Within r²SCAN, Ag2ZnSiTeSe3 [Cm, no. 8] is found to have a r2SCAN electronic dielectric constant of 7.81.

Fe5Ni3(104) surface [P4/mmm, no. 123] (slab: large) was studied in RPBE, where its RPBE adsorption energy of H equals -0.565 eV.

Within r²SCAN, Be35IrO36 [P3m1, no. 156] is found to have a bulk modulus of 220 GPa.

Within r²SCAN, Ti3ZnC2 MAX phase is found to have a density ρ of 5.14 g/cm3, an energy above the lowest-energy combination of other phases of 30 meV atom⁻¹, a cohesion energy of 5.89 eV/atom and a density of states at the Fermi energy of 0.33 per eV per atom.

Within r²SCAN, La2IrSi3 [P6/mmm, no. 191] is found to have a bulk modulus of 104 GPa.

Within r²SCAN, CrTi7O8(SO4)8 [P1, no. 1] is found to have a bulk modulus of 56 GPa.

Within r2SCAN+U, the (12-1) surface of MnFeO(BO3) [Pnma] is found to have an IP of 5.10 eV.

BaCu2SnS4 [P3_121, no. 152] was studied in r2SCANh, where its average volume per atom equals 23.2 Å³ per atom.

YRh2Sn [I4/mmm] was studied in r²SCAN, where its density ρ equals 9.52 g/cm3, its energy above the lowest-energy combination of other phases equals -6 meV atom⁻¹, its cohesion energy equals 5.37 eV/atom and its density of states at the Fermi energy equals 0.34 per eV per atom.

Within HSE, BaZnPF [P4/nmm] is found to have an average volume per atom of 20.5 Å³ per atom. In the lab, BaZnPF (P4/nmm) shows a volume of 20.42 Å³/atom (293 K, diffraction).

Within r2SCAN+rVV10, kesterite Cu2ZnSiSe4 is found to have a modulus of rigidity of 32 GPa and a Young's modulus E of 83 GPa.

BaTb2O4 [Pnma, no. 62] was studied in HSE (remark: 4f levels left out), where its calculated band gap Eg equals 4.72 eV.

Ba3Sn2P4 [P2_1/c, no. 14] was studied in HSE, where its calculated direct gap Eg^dir equals 1.46 eV and its calculated energy gap including spin-orbit interaction equals 1.36 eV.

Ti6Al7 [P4/m, no. 83] was studied in r²SCAN, where its magnetization M equals 0.00 μ_B/atom.

Interstitial iron (Fe_i) in V3SiC2 [P6_3/mmc, no. 194] was studied in r²SCAN, where its volume occupied by a single inserted Fe atom equals 11.9 Å³ and its net cell magnetic moment change ΔM for one added Fe atom equals 1.79 Bohr magnetons.

Within r²SCAN, SrSnS3 [Pnma] is found to have a density ρ of 4.37 g/cm3, an energy above the lowest-energy combination of other phases of 4 meV atom⁻¹ and a cohesion energy of 4.06 eV/atom.

Within r²SCAN, Sr2Pd3Sb2As(112) surface [Immm, no. 71] is found to have a surface energy of 0.82 J m-2.

Within r2SCAN+rVV10, Sn3Se3S [P21/m] is found to have a modulus of rigidity of 19 GPa and a Young's modulus E of 47 GPa.

Within r²SCAN, Pd4InAs [Pmc2_1, no. 26] is found to have a density ρ of 10.51 g/cm3, an energy above the lowest-energy combination of other phases of 71 meV atom⁻¹, a cohesion energy of 4.06 eV/atom and a density of states at the Fermi energy of 0.41 per eV per atom.

Within r²SCAN, the (0001) surface of IrPt2 [P-3m1] is found to have a surface energy of 1.72 J m-2.

The (100) surface of HfTeO5 [Cc] was studied in r²SCAN (remark: may be polar), where its surface energy equals 1.34 J m-2.

Within HSE, LiNdO2 [P2_1/c, no. 14] is found to have an average volume per atom of 12.3 Å³ per atom.

Within HSE, CaTm2Se4 [P2/m, no. 10] is found to have an average volume per atom of 27.7 Å³ per atom.

Within HSE, C-type Pr2O3 (remark: 4f levels left out) is found to have a calculated direct gap Eg^dir of 5.09 eV and a calculated energy gap including spin-orbit interaction of 5.02 eV. In the lab, Pr2O3 (phase not stated) shows a band gap of 3.9 eV.

TlPt2Se3 [P-3m1, no. 164] was studied in r2SCAN+rVV10, where its E_form equals -0.50 eV/atom.

Within r²SCAN, Li2Ba2HfS5(10-1) surface [C2/m, no. 12] is found to have a surface energy of 0.36 J m-2.

Within r2SCAN+U, MgCoAs2O7 [P2_1/c, no. 14] is found to have a magnetization M of 0.00 μ_B/atom.

Within HSE, Nd3FeO6 [Cmc2_1, no. 36] (remark: 4f levels left out) is found to have a calculated direct gap Eg^dir of 4.70 eV.

Interstitial boron (B_i) in CaTiPd6 [P4/mmm, no. 123] was studied in r²SCAN, where its single-atom boron binding energy in the host equals 1.62 eV, its volume occupied by a single inserted B atom equals 8.6 Å³ and its net cell magnetic moment change ΔM for one added B atom equals 0.00 Bohr magnetons.

Within r²SCAN, ScPd6Si4(20-21) surface [P-6m2, no. 187] is found to have a DFT-r2SCAN adsorption energy of atomic hydrogen of -0.62 eV, a DFT-r2SCAN adsorption energy of atomic sulfur of -1.87 eV and a r2SCAN adsorption energy of H relative to that of S of 1.25 eV.

Na3SrMnN3 [P-31m, no. 162] was studied in r²SCAN (remark: the magnetic order is undecided), where its magnetization M equals 0.12 μ_B/atom.

Ti8O13 [R-3, no. 148] was studied in r2SCAN+U, where its average volume per atom equals 12.1 Å³ per atom.